Calculated properties

At the HSE06 level, Hg1 S2 Te1 Zn2 in Cm (with the lattice vectors of Cd2HgS2Te) shows a calculated E_g of 1.0 eV.

According to r²SCAN, the Co-Pt compound Co7Pt in Fm-3m (biaxially strained by +3% in the (001) plane, cell otherwise fixed) has a calculated E_g of 0.0 eV.

According to r²SCAN, CdTiO3 in Pna21 has an enthalpy of formation of -2.6 eV atom⁻¹. In the lab, CdTiO3 (R-3) shows a formation enthalpy of -1231 kJ/mol (298 K, Barin's thermochemical tables).

According to MS2, the Na-Ga-Bi compound NaGaBi in C2/m (+3.6% shear, axes [100] and [010]) has a calculated E_g of 0.0 eV.

At the r²SCAN level, RuPtCoAl3 in P4mm (+1.5% biaxial strain in the (001) plane) shows a calculated E_g of 0.0 eV.

According to EAM (force field), the Fe-Pt compound Fe7Pt in Pmmm has a cell volume per atom of 12 Å³/atom.

According to HSEsol, YMnC2 (yttrium manganese carbide) in Cmcm (udud magnetic order) has a DOS within ~0.4 eV of E_F of 0.194 states/eV per atom and a largest local spin magnetic moment μ_spin of 2.348 μ_B.

At the PBEsol level, NbNiGe in Pnma (+2% biaxial strain in the (001) plane) shows a cell volume per atom of 14 Å³/atom.

According to PBEsol, Co2Pt in Cmcm (-1.2% uniaxial strain along [100]) has a net spin moment of 1.3 μ_B/atom.

At the HSE06 level, the Li-Pt-Pd compound LiPtPd2 in P4/mmm (with the lattice vectors of MgPtPd2) shows a Debye temperature Θ_D from the average sound velocity of 244.5 K.

At the PET-OMat-S (machine-learned potential) level, the Ir-Ru-Zn-Ga compound IrRuZnGa in F-43m shows a shear modulus (VRH average) of 86.57 GPa, a modulus of elasticity (Hill average) of 227.4 GPa, a c11 of 285.3 GPa, a c12 of 161.8 GPa, a c44 of 108.6 GPa and a Poisson's ratio ν_H in the Hill approximation of 0.313.

According to SevenNet-0 (machine-learned potential), the Sm-Mn-Ga compound SmMn2Ga2 in I4/mmm (remark: not the ground state) has an enthalpy of formation of -0.3 eV atom⁻¹.

At the PBEsol level, Ca4 Ge3 Si1 in Cm shows a DOS within ~0.2 eV of E_F of 0.475 states/eV per atom, a shear modulus (VRH average) of 37.60 GPa, a modulus of elasticity (Hill average) of 91.04 GPa, a Poisson's ratio ν_H in the Hill approximation of 0.210, a longitudinal wave speed c_L in a polycrystal of 5.373 km s⁻¹ and a S-wave velocity of the polycrystalline material of 3.254 km s⁻¹.

According to PET-OMat-S (machine-learned potential), the Lu-Au compound LuAu2 in P6/mmm (+2.4% strain applied along the [0001] axis) has a lowest zone-center optical phonon frequency (negative if imaginary) of 42.46 cm^-1.

At the r²SCAN level, Nb2Ti3N5 (niobium titanium nitride) in P-6m2 (with the lattice vectors of Nb2Mo3N5) shows a DOS within ~0.2 eV of E_F of 0.229 states/eV per atom, a spin polarization near E_F of -69.27 % and a largest local spin magnetic moment μ_spin of 0.715 μ_B.

At the PBEsol+SOC level, Ru4CoAu4 in I4/mmm (-3.6% biaxial strain in the (100) plane) shows a net spin moment of 0.3 μ_B/atom.